Computed values

Within LDA, ZrSiO4 (I41/amd) is found to have a V/N of 11 A^3/atom. In the lab, it shows a volume of 10.88 Å³/atom (diffraction).

Bismuth at the lead position (BiPb) (site 2 of 2) in tetragonal PZT 50/50 (P4mm) (1 out of 8) was studied in PBE (remark: doubtful), where its net μ_spin per cell equals 0.000 Bohr magnetons and its largest on-site spin moment equals 0.000 Bohr magnetons.

Within MACE-MPA-0 (machine-learned potential), trigonal Sn₂Pb₃GeP₆ (P31m) (remark: doubtful: it includes the strain energy of another functional's geometry) is found to have a mixing energy relative to PbSnP₂ and PbGeP₂ in the P3m1 structure of -8.616 meV per atom.

Within LDA, a (111) thin film of IrSi₂ (approximately 10 Å thick, with Al on the outermost Si sites) (remark: doubtful) is found to have a work function Φ of 4.3 eV.

B2 iron monoaluminide(110) surface (6.1-Å-thick slab) was studied in optB86b-vdW (remark: doubtful: it includes the strain energy of another functional's geometry), where its surface energy equals 2.4 J m⁻².

orthorhombic Ti₄ZrN₅(001) surface (Immm) (7.6-Å-thick slab) was studied in MACE-MPA-0 (machine-learned potential), where its surface energy equals 2.4 J m⁻².

Within SCAN, the (11-20) surface of ScGaN2 (P3m1) (5.1 Å film) is found to have an ionization potential of 4.6 eV.

triclinic ZrGe₂Si₃O₁₂ (P1) was studied in B3LYP (remark: doubtful: it includes the strain energy of another functional's geometry), where its mixing energy relative to GeSiO₄ and ZrSiO₄ in the P2 structure equals 4.464 meV per atom.

cubic ScMg₃(111) surface (Pm3̄m) (7.8-Å-thick slab) was studied in revPBE, where its N(E) within ~0.2 eV of E_F equals 0.971 states/eV per atom.

A neutral W vacancy (site 1 of 2) in WSiC2 (P3m1) (under -0.5% of biaxial strain in the (0001) plane (on the ordered crystal's own axes), 32-atom cell, from the pure elements) was studied in PW91 (remark: doubtful: it includes the strain energy of another functional's geometry), where its defect formation enthalpy ΔH_f equals 3.0 eV.

Within LDA, cubic ruthenium(001) surface (Fm3̄m) (13.2-Å-thick slab) (remark: doubtful: it includes the strain energy of another functional's geometry) is found to have a surface energy of 3.7 J m⁻².

Within MACE-MPA-0+D3(BJ) (machine-learned potential), Al5InAs5P (Cm) is found to have a shear modulus (VRH average) of 34.17 GPa, a Young's modulus (Voigt–Reuss–Hill average) of 90.60 GPa, a maximum phonon frequency at Γ (simulation cell) of 416.1 cm-1 and a mixing energy relative to Al₅InP₆ and Al₅InAs₆ in the Cm structure of -3.281 meV per atom.

Within RPBE, monoclinic MgCuS₂(100) surface (C2/m) (10.0-Å-thick slab) is found to have a N(E) within ~0.2 eV of E_F of 0.483 states/eV per atom.

Within PBEsol, the (100) surface of Cs5ClBr4 (I4/m) (5.6 Å film) is found to have a surface energy of 0.1 J m⁻².

Within PBEsol, 2H-silicon carbide(101̄0) surface (H-terminated 16.0 Å slab) is found to have an electron affinity χ of 2.6 eV.

rhombohedral Pb₂SeTe(112̄0) surface (R3̄m) (8.9-Å-thick slab) was studied in PBE, where its electron affinity χ equals 3.8 eV.